Calculated properties

Crystal, Space group, System, Functional, Remark, ω_max(Γ) [cm-1], experiment
Hf4NbS8Te2, P3m1, -, r2SCAN+rVV10, without LO-TO splitting, 334, -
InAlPAs, Pmm2, at a pressure of 6 GPa, DFT-PBEsol, without LO-TO splitting, 450, -
LaAu2ZnGe, P4/nmm, -, MACE-MPA-0 (machine-learned potential), without LO-TO splitting, 199, -
Nb2RuCu3, P63/mmc, -, DFT-PBEsol, without LO-TO splitting, 355, -
Sr2SI2, P-3m1, -, rev-vdW-DF2, without LO-TO splitting, 216, -
Ni7Cu2, P-31m, -, MEAM (force field), without LO-TO splitting, 278, -
Ag2Sn3GeTe6, C2/m, -, PET-OMAD-S (machine-learned potential), without LO-TO splitting, 142, -
CoPt5Si3, I-4m2, -, DFT-r2SCAN, without LO-TO splitting, 423, -
Ti2FeN, P63/mmc, -, PET-OMat-S (machine-learned potential), without LO-TO splitting, 553, -
Nb5S2, I4/mmm, -, r2SCAN+D3(BJ), without LO-TO splitting, 318, -
AlSb, -, -, DFT-r2SCAN, without LO-TO splitting, 314, highest zone-centre phonon 319 cm⁻¹ (infrared reststrahlen reflectivity)
GaSb, -, biaxially strained by -2.4% in the (001) plane, optB88-vdW, without LO-TO splitting, 217, "unstrained GaSb (zinc blende, F-43m): highest zone-centre phonon 225.6 cm⁻¹ (Raman scattering)"